Calculations on HfZrNi4Si4 (Cmmm) with vdW-DF3-opt2 yield a volume per atom of 13.5 A^3/atom.
Calculations on Rh<sub>5</sub>Sn<sub>3</sub> (Cmmm) (-2.4% (001) biaxial strain) with PET-MAD-S 1.6 (machine-learned potential) yield a volume per atom of 15.6 A^3/atom.
Calculations on CuPN2 (I-42d) (-2.4% uniaxial strain along [001]) with DFT-HSE06 yield a volume per atom of 9.5 A^3/atom.
Calculations on VNi (P4/mmm) (uniaxial [001] strain of +1%) with DFT-PBEsol yield a volume per atom of 11.5 A^3/atom.
Calculations on ZrS (P6<sub>3</sub>/mmc) with MS0 yield a volume per atom of 17.7 A^3/atom. As measured, ZrS (P4/nmm) has a volume of 19.88 Å³/atom (diffraction).
With MACE-MPA-0 (machine-learned potential), we obtain for Nb6V (R-3) a volume per atom of 17.6 A^3/atom.
With DFT-PBEsol, we obtain for HfPtIn (P-62m) a volume per atom of 18.8 A^3/atom.
With DFT-PBEsol, we obtain for HfZr<sub>3</sub>O<sub>8</sub> (I-42m) (+1.5% (100) biaxial strain) a volume per atom of 11.3 A^3/atom.
Calculations on TiNb<sub>11</sub> (Cmmm) (uniaxial [100] strain of -3%) with DFT-r2SCAN yield a volume per atom of 17.9 A^3/atom.
Calculations on MnFe2Co3 (C2/m) with MEAM (force field) yield a volume per atom of 11.4 A^3/atom.
With DFT-PBEsol, we obtain for SnGe<sub>5</sub> (P2<sub>1</sub>/m) (+1.5% (001) biaxial strain) a volume per atom of 25.3 A^3/atom.
With BEEF-vdW, we obtain for FeIr<sub>3</sub> (Pm-3m) (uniaxial [001] strain of -1.6%) a volume per atom of 14.0 A^3/atom.